Q: What does LDA give for rocksalt calcium sulphide (+1.6% isotropic strain within the (001) plane)?
A: The V/N is 22 Å^3/atom.
Measurements on unstrained CaS (Fm-3m) find a volume of 23.03 Å³/atom (diffraction).